{"formula": "fcc Sr", "measured": "C44 9.9 GPa (from measured phonon spectra)", "xc": "revTPSS", "elastic constant C33 [GPa]": 14.4, "elastic constant C44 [GPa]": 11.9, "elastic constant C66 [GPa]": 11.9}
{"formula": "cerussite (PbCO3)", "sg": "Pnma, no. 62", "measured": "formation enthalpy -699.2 kJ/mol (cerussite, 298.15 K)", "xc": "r²SCAN+rVV10", "formation energy [eV/atom]": -1.53}
{"formula": "PbB4O7", "sg": "Pmn21", "measured": "volume 8.58 Å³/atom (293 K, diffraction)", "xc": "LAK", "volume [Å³/atom]": 8.8}
{"formula": "LaNi12B6", "sg": "Cmc21, no. 36", "xc": "r²SCAN+D4", "spin moment of Ni [μB]": 0.00}
{"formula": "bcc Cr", "xc": "r²SCANh", "remark": "in its own antiferromagnetic order", "net magnetic moment [μB/atom]": 0.00}
{"formula": "Fe2P", "sg": "P-62m, no. 189", "measured": "bulk modulus 165 GPa (powder)", "xc": "PBE+D3", "bulk modulus [GPa]": 223}
{"formula": "KEuSiS4", "sg": "P21, no. 4", "measured": "volume 24.64 Å³/atom (170 K, diffraction)", "xc": "r²SCAN+D4", "volume [Å³/atom]": 25.2}
{"formula": "B2 CoAl", "sg": "Pm-3m, no. 221", "measured": "Young's modulus 294 GPa (B2)", "xc": "BLYP", "isotropic shear modulus [GPa]": 100, "isotropic Young's modulus [GPa]": 250, "isotropic Poisson's ratio": 0.247, "elastic constant C11 [GPa]": 272, "elastic constant C12 [GPa]": 111, "elastic constant C13 [GPa]": 111}
{"formula": "Th3P4-type La3Se4", "measured": "formation enthalpy -1340 kJ/mol (298 K)", "xc": "r²SCAN+rVV10", "formation energy [eV/atom]": -2.33}
{"formula": "trippkeite (CuAs2O4)", "xc": "r²SCAN+rVV10", "elastic constant C33 [GPa]": 171, "elastic constant C44 [GPa]": 17.7, "elastic constant C66 [GPa]": 31.9}
{"formula": "NbIr", "sg": "P4/mmm, no. 123", "measured": "bulk modulus 301 GPa (CuAu type)", "xc": "HSE06+D3", "bulk modulus [GPa]": 317}
{"formula": "orthorhombic perovskite SrZrO3", "sg": "Pnma, no. 62", "xc": "PBE0", "calculated least direct gap [eV]": 6.13}